Calculated properties

At the PBE+U level, GdFe4Zn4Al4 (space group I4/mmm) shows a cell parameter a of 8.774 Å and a length of lattice vector c of 4.989 Å.
In experiments on unstrained Sc6FeSb2 (P-62m), a = 7.587, c = 3.937 Å (diffraction). At the PBEsol level, Sc6FeSb2 (space group P-62m) (-1% biaxial strain in the (0001) plane) shows a cell parameter a of 7.485 Å, a length of lattice vector c of 3.876 Å, a calculated density of 5.025 g/cc, a ⟨d_NN⟩ of 2.785 Å, a minimum first-shell distance around Fe of 2.600 Å and a longest Fe bond length in the first coordination shell of 2.600 Å.
According to PBE, Ca2In2O5 (space group Ima2) has a cell parameter a of 15.23 Å, a b lattice parameter of 5.933 Å, a length of lattice vector c of 5.824 Å, a calculated density of 4.920 g/cc and a ⟨d_NN⟩ of 2.145 Å.
At the rev-vdW-DF2 level, NiBNP (space group P-6m2) (+2.4% biaxial strain in the (0001) plane) shows a cell parameter a of 3.224 Å, a length of lattice vector c of 6.191 Å, a calculated density of 3.412 g/cc, a ⟨d_NN⟩ of 1.861 Å, a minimum first-shell distance around P of 1.861 Å and a longest P bond length in the first coordination shell of 1.861 Å.